r²SCAN+rVV10 predicts that Ga24Th10Cs5 [Pmm2, orthorhombic] has an atomic volume of 29.4 Å3/atom.
r²SCAN+rVV10 predicts that CaTl4Te3 [I4/mcm, tetragonal] has an atomic volume of 31.8 Å3/atom.
r²SCAN+U gives FeTi3TaO10 [C2/m] an atomic volume of 11.8 Å3/atom.
DFT-r2SCAN predicts that AlPtV [F-43m, cubic] has an atomic volume of 16.7 Å3/atom.
r²SCANh predicts that Al5Cd6Cu6GeS18 [P1, triclinic] has an atomic volume of 20.6 Å3/atom.
DFT-PBEsol gives Zn2Tc5W7Si22 [Cmmm, orthorhombic] an atomic volume of 13.2 Å3/atom.
Experiment gives NiTlO3 (P21/c) a volume of 10.66 Å³/atom (diffraction). DFT-r2SCAN gives NiTlO3 [Pnma, orthorhombic] an atomic volume of 10.6 Å3/atom.
r²SCAN+rVV10 gives Tl3RbCl2F2 [R-3m, rhombohedral] an atomic volume of 26.1 Å3/atom.